[r2SCAN] tetragonal KAlSiS4 [P422, No. 89]: average volume per atom = 26.3 Å3/atom
[r2SCAN] hexagonal SrCdZn [P-6m2, No. 187]: total magnetic moment per atom = 0.00 μB/atom
[PBE] trigonal Cu2GeSe3 [P3, No. 143]: average volume per atom = 22.7 Å3/atom [experiment: Cu2GeSe3 (Cc): volume 21.48 Å³/atom (293 K, diffraction)]
[r2SCAN] cubic Th [Fm-3m, No. 225], NM calculation: shear modulus G = 42 GPa, Young's modulus E = 100 GPa [experiment: Th (fcc, Fm-3m): shear modulus 27.9 GPa, Young's modulus 79 GPa]
[r2SCAN+rVV10] BaMgTe2 [Pnma]: calculated lowest direct bandgap = 1.96 eV
[r2SCAN+rVV10] monoclinic AgTaCl7 [C2/m, No. 12]: calculated lowest direct bandgap = 0.69 eV
[r2SCAN] orthorhombic Cs2InGaH4 [Pmma, No. 51]: density ρ = 3.84 g cm⁻³, energy above the lowest-energy combination of other phases = 19 meV/atom, crystal binding energy relative to isolated atoms = 2.27 eV per atom
[HSE06+D3] CsLa2Br5 [I4/mcm]: average volume per atom = 31.5 Å3/atom
[r2SCAN] Heusler Ru2FeSi: average volume per atom = 12.7 Å3/atom
[r2SCAN] tetragonal Sr3SnRuO7 [I4mm, No. 107] (remark: the magnetic order is undecided): total magnetic moment per atom = 0.17 μB/atom
[PBE] rhombohedral Fe4Co3Ge [R-3m, No. 166]: average volume per atom = 11.7 Å3/atom
[PBE] hexagonal K3BO3 [P63/m, No. 176]: formation energy from the elements = -1.91 eV per atom
[r2SCAN] Pa2VS5 [C2/c]: average volume per atom = 20.7 Å3/atom
[r2SCAN] tetragonal V5Si3: density ρ = 5.48 g cm⁻³, energy above the lowest-energy combination of other phases = -74 meV/atom, crystal binding energy relative to isolated atoms = 5.29 eV per atom, D(E_F) = 0.58 per eV per atom [experiment: density 5.321 g/cm³ (X-ray)]
[PBE+U] rhombohedral NiFe2O4 [R3m, No. 160]: formation energy from the elements = -1.50 eV per atom [experiment: NiFe2O4 (trevorite, Fd-3m): formation enthalpy -258.1 kcal/mol]
[r2SCAN+rVV10] monoclinic La2CrN4 [P21/m, No. 11]: average volume per atom = 15.2 Å3/atom